DFT results

trigonal Pd2Pt3Zn4 (space group P-3m1, No. 164), neutral Pd vacancy defect (Vac_Pd), 36-site supercell, all Δμ = 0 relative to the elemental phases by SevenNet-0 (machine-learned potential) => defect formation energy 1.10 eV
Cd3ZnS2Se2 (space group Amm2), (010) surface, 15.8 Å film by DFT (PBEsol) => electron affinity 4.15 eV
tetragonal AgAl4Ni3 (space group P4/mmm, No. 123) by DFT (PBEsol) => density of states N(E) averaged over approximately EF ± 0.4 eV 0.356 states/eV per atom
tetragonal SrHfO3 (space group I4/mcm), Ir substituting for Sr, 1 in 6 by DFT (PBEsol) (remark: doubtful: the cell, or its vacuum, may be too small for this result) => average bond length at the dopant site (8 nearest neighbors) 2.599 Å
monoclinic Cd2In3P3Se3Zn (space group Cm, No. 8) by DFT-LDA (remark: doubtful: it includes the strain energy of another functional's geometry) => E_form -0.39 eV per atom
monoclinic AlGaIn3P6Sc (space group C2, No. 5) by PBEsol+SOC => CBM effective mass 0.41 m_0
cubic FNSr2 (space group Fd-3m, No. 227), (001)-oriented surface, 13.2 Å thick film by r2SCAN+D4 => E_surf 0.61 J m⁻²
Zr3Ir (space group Pm-3n) by DFT (PBEsol) => volume per atom 19.1 Å³ per atom; vs measured: Zr3Ir (I-42m): volume = 20.59 Å³/atom (diffraction)
BaVS3 (space group C2221), (110) surface, 5.7 Å film by DFT (PBEsol) => workfunction 3.41 eV
trigonal BaFeO6Te (space group P312, No. 149) by HSE06 hybrid DFT (remark: doubtful: the run may have ended in a false, metastable or unconverged electronic or spin state) => net spin moment 0.22 μB/atom
Ca2Rh3P (space group R-3m), Pd substituting for Rh, 1 in 12 by HSE03 => density of states N(E) averaged over approximately EF ± 0.4 eV 0.371 states/eV per atom
monoclinic Cl6InTl (space group C2, No. 5) by HSE06+D3 => calculated band gap 3.79 eV
cubic N3Y4 (space group Pm-3m, No. 221), C replacing N (C_N), on 1 of 24 sublattice sites by r2SCAN+D3(BJ)-ATM (remark: doubtful) => ΔE_sub 2.73 eV
triclinic MnS4Sb2 (space group P-1, No. 2) by HSE06 hybrid DFT (remark: not the ground state) => calculated maximum gap around the Fermi energy 1.717 eV, calculated E_LUMO − E_HOMO 1.717 eV, maximum spin magnetic moment on a single atom 4.484 Bohr magnetons; vs measured: MnS4Sb2 (phase not stated): band gap = 1.0 eV (600 to 750 K, thermal gap, electrical conductivity)
tetragonal Fe4Ni3Pd2Pt (space group P4mm, No. 99), Co replacing Fe (Co_Fe) (site 4 of 4), 25% Co substitution by DFT (PBEsol) => cell length a 2.599 Å, c 17.94 Å, average bond length at the dopant site (12 nearest neighbors) 2.495 Å, volumetric strain based on volume per atom -0.718 %
monoclinic S2SnSr (space group P21/m, No. 11), (010)-oriented surface, 4.1 Å thick film by DFT (PBEsol) => mean NN distance 2.699 Å, vertical distance between the film's topmost and bottommost nuclei 2.026 Å, minimum distance between any two atoms 2.660 Å